Computed values

InNbC2 (space group #186); PET-OMat-S+D3(BJ) (machine-learned potential); average volume per atom 15.4 Å3/atom
Ge3Si7 (space group R3m), -1.5% biaxial strain in the (0001) plane; PET-OMat-S (machine-learned potential); elastic strain energy 5.807 meV/atom; mean in-plane stress σ∥ (positive = tensile) -2.994 GPa
C (space group Fd-3m), at 1.5 GPa; r2SCAN+rVV10; G_Hill 550.1 GPa; VRH-averaged elastic modulus E 1182 GPa; C11 1120 GPa; C12 134.8 GPa; C44 592.2 GPa; vs measured: C (cubic, Fd-3m) at ambient pressure: C12 125 GPa (single crystal); C (diamond, Fd-3m) at ambient pressure: shear modulus 511.1 GPa (single crystal, unrelaxed, resolved on {111}<110> slip system, from measured elastic constants), Young's modulus 1140 GPa (indenter), C11 1076 GPa (single crystal, 298 K, adiabatic), C44 574 GPa (single crystal, 300 K, inelastic X-ray scattering)
Ga5AlP6 (space group Cm), -2% uniaxial strain along [010]; DFT-PBE; reciprocal of the direction-averaged inverse hole effective mass 0.228 mₑ; elastic strain energy 3.667 meV/atom; uniaxial stress (tension positive) -2.745 GPa
GaSb (space group P4/mmm); DFT-PBE; cell length a 3.265 Å; c 4.592 Å; density ρ 6.493 g/cm^3; average nearest-neighbor distance 3.256 Å; vs measured: GaSb (F-43m): density 5.61 g/cm³ (300 K)
TaW3S4Se4 (space group #156); rev-vdW-DF2 (remark: doubtful: it includes the strain energy of another functional's geometry); formation enthalpy -0.80 eV/atom
Ta8Nb2B5 (space group #12), using the Ta8Nb2C5 cell parameters; DFT-PBE; N(E) within ~0.4 eV of EF 0.566 states/eV per atom
MnHgSSe (space group #156); DFT-PBEsol; average volume per atom 24.9 Å3/atom
Hf2SnGeO8 (space group Immm), +2.4% uniaxial strain along [100], other dimensions held; DFT-PBEsol (remark: without LO-TO splitting); highest phonon wavenumber at q = 0 (without LO–TO splitting) 758 cm^-1
MgZn3O4 (space group #25), +1.5% isotropic strain within the (001) plane; revPBE; CBM effective mass 0.22 mₑ
Sc2TiAlO6 (space group #123); DFT-PBEsol; formation enthalpy -2.89 eV/atom
In3GaN2As2 (space group #160); DFT-r2SCAN; calculated E_gap 0.00 eV
Cd2SeTe (space group #156), [1-100] axis strained by -3%, remaining dimensions unchanged; DFT-HSE06; calculated minimum direct band gap 0.740 eV
TaNbP2 (space group #25); DFT-PBEsol; formation enthalpy -1.05 eV/atom
CaHfCo5Ni5 (space group #35); PET-OMat-S (machine-learned potential) (remark: without LO-TO splitting); highest phonon wavenumber at q = 0 (without LO–TO splitting) 351 cm^-1
Li2TaNbO6 (space group R3); DFT-HSE06; calculated E_gap 4.97 eV
Mg4Mn12CdGa12 (space group #217); DFT-PBE; net spin moment 1.27 μB/atom
Mn2GaAl2Si (space group #99); DFT-PBE; formation enthalpy -0.24 eV/atom
Hf3ZrSe8, 2D slab; DFT-PBEsol; conduction band minimum below the vacuum level 5.09 eV
SnGeBi4Te8, 2D slab, strained +2.4% along both in-plane axes; DFT-r2SCAN; ionization energy 5.29 eV
NiPt2 (space group #225); DFT-PBE; formation enthalpy 0.22 eV/atom
Tl2Cu2SnS4 (space group #72), -1.2% isotropic strain within the (100) plane; DFT-PBEsol (remark: doubtful: the gap is so narrow that the bands may be crossed or inverted); calculated E_gap 0.06 eV; vs measured: unstrained Tl2Cu2SnS4 (Ibam): band gap 1.4 eV (powder)
Al2B2N2AsP (space group #187), +1.2% shear, axes [11-20] and [0001]; PBE+D3(BJ) (remark: without LO-TO splitting); highest phonon wavenumber at q = 0 (without LO–TO splitting) 1011 cm^-1
MgZnSi4O10 (space group #38); rigid-ion Morse (force field) (remark: doubtful: it relaxed to a cell whose proportions differ from the given one's by over 8%; without LO-TO splitting); highest phonon wavenumber at q = 0 (without LO–TO splitting) 932 cm^-1